DFT results

Crystal & Symmetry & Case & experiment & Theory & Remark & Result \\
\hline
orthorhombic YWO$_4$ & Cmmm, no. 65 & - & - & mBEEF & - & DOS within ~0.2 eV of E$_F$ 0.404 states/eV per atom \\
trigonal HfSSe & P3m1, no. 156 & -2.4% (0001) biaxial strain, out-of-plane dimension fixed & - & r²SCAN+D3(BJ) & - & ⟨d$_{NN}$⟩ 2.576 Å; shortest bond length from Se to its first coordination sphere 2.634 Å; longest Se–X distance (X = first-shell neighbor) 2.647 Å \\
rhombohedral HgSnS$_2$ & R$\bar{3}$m, no. 166 & - & - & vdW-DF-C09 & - & atomic volume 22 Å3/atom \\
monoclinic ScSbO$_4$ & P2$_1$/c, no. 14 & - & - & r2SCAN & - & speed of sound (shear waves, polycrystal) 4.389 km s⁻¹; θ$_D$ from the mean sound velocity 637.9 K \\
orthorhombic TaMoW$_6$ & Cmmm, no. 65 & - & - & PBEsol & - & lowest optical phonon frequency at Γ (imaginary shown as negative) 138.9 cm⁻¹; EPC constant λ 0.224; electron MFP at 300 K 21.52 nm \\
tetragonal Ti$_2$VAu & P4/mmm, no. 123 & - & - & PBEsol & - & atomic volume 15 Å3/atom \\
tetragonal LiCu$_2$SbS$_4$ & I$\bar{4}$2m, no. 121 & - & - & r2SCAN & - & density 3.967 g/cm^3; ⟨d$_{NN}$⟩ 2.326 Å; a 5.490 Å; unit-cell edge length c 10.67 Å; average distance from Cu to its 4 nearest neighbors 2.295 Å; average distance from Li to its 4 nearest neighbors 2.436 Å \\
orthorhombic In$_3$AlAs$_2$Sb$_2$ & Fmm2, no. 42 & - & - & r2SCAN & without LO-TO splitting & highest Γ-point phonon frequency 319 cm⁻¹ \\
BaMnSi & P4/nmm & - & - & vdW-DF-cx & - & DOS within ~0.2 eV of E$_F$ 1.068 states/eV per atom; degree of spin polarisation around E$_F$ -26.29 %; largest local magnetic moment (spin contribution) 3.074 μ_B \\
tetragonal CaCuTeF & P4/nmm, no. 129 & - & - & HSE06 & - & calculated minimum direct band gap 2.661 eV \\
A15 V$_3$Sn & Pm$\bar{3}$n, no. 223 & (001) in-plane biaxial strain of +1% & unstrained V3Sn (Pm-3n): volume 15.23 Å³/atom (diffraction) & r2SCAN & - & atomic volume 15 Å3/atom \\
rhombohedral Mg$_3$ZnSe$_2$Te$_2$ & R3m, no. 160 & in the Cd$_3$ZnSe$_2$Te$_2$ lattice & - & PET-OMat-S (machine-learned potential) & without LO-TO splitting & highest Γ-point phonon frequency 278 cm⁻¹ \\
monoclinic VAu$_5$ & P2/m, no. 10 & +1.5% (001) biaxial strain, out-of-plane dimension fixed & - & HSEsol & - & DOS within ~0.4 eV of E$_F$ 0.280 states/eV per atom; largest local magnetic moment (spin contribution) 2.661 μ_B; E(ε) − E(0) 7.387 meV/atom; half-trace of the in-plane stress tensor (compression negative) 4.529 GPa \\
rhombohedral GeSi$_6$C & R3m, no. 160 & pressurized to 10 GPa & - & r2SCAN & - & a 3.601 Å; unit-cell edge length c 35.70 Å; density 3.146 g/cm^3; ⟨d$_{NN}$⟩ 2.140 Å; shortest bond length from Ge to its first coordination sphere 2.157 Å; longest Ge–X distance (X = first-shell neighbor) 2.334 Å \\
monoclinic SnGe$_5$ & Cm, no. 8 & - & - & WC & - & DOS within ~0.4 eV of E$_F$ 0.085 states/eV per atom \\
tetragonal BaSiCl$_5$F & I4mm, no. 107 & - & - & r2SCAN & - & largest normal-mode wavenumber at the simulation cell's Brillouin-zone center 663.7 cm⁻¹ \\
2H-tungsten ditelluride & P6$_3$/mmc, no. 194 & - & - & rVV10 & without LO-TO splitting & highest Γ-point phonon frequency 231 cm⁻¹ \\
Ca3Ga6BiSb2 & C2/m & - & - & PBEsol & - & density 6.080 g/cm^3; ⟨d$_{NN}$⟩ 3.058 Å; a 11.00 Å; b-axis length 6.369 Å; unit-cell edge length c 7.730 Å; conventional unit-cell parameter β 90.62 ° \\
tetragonal beryllium oxide (BeO) & P4$_2$/mnm, no. 136 & +0.5% axial strain in the [001] direction & - & Tersoff (force field) & - & E(ε) − E(0) 0.289 meV/atom; σ (uniaxial, tension positive) 2.327 GPa \\
hexagonal CaAg$_2$Sn$_3$ & P6/mmm, no. 191 & - & - & PBEsol+SOC & - & DOS within ~0.2 eV of E$_F$ 0.406 states/eV per atom \\
triclinic TlGa$_3$Te$_4$S$_4$ & P1, no. 1 & - & - & HSE06 & - & heat of formation -0.1 eV atom⁻¹ \\
monoclinic Lu$_2$BiAsO$_8$ & C2, no. 5 & (001) in-plane biaxial strain of -2.4% & - & r²SCAN+rVV10 & - & atomic volume 12 Å3/atom \\
rhombohedral Al$_5$P$_3$Sb$_2$ & R3m, no. 160 & in the Ga$_5$P$_3$Sb$_2$ lattice & - & HSE06 & - & calculated energy gap 0.8 eV \\
rhombohedral Sn$_7$S$_2$Se$_2$Te$_3$ & R$\bar{3}$m, no. 166 & - & - & PET-OMat-S (machine-learned potential) & - & Voigt–Reuss–Hill shear modulus 22.34 GPa; isotropic Young's modulus in the Voigt–Reuss–Hill (VRH) scheme 57.63 GPa; elastic constant C$_{11}$ 74.86 GPa; elastic constant C$_{12}$ 28.50 GPa; elastic constant C$_{13}$ 36.09 GPa; elastic constant C$_{33}$ 61.15 GPa \\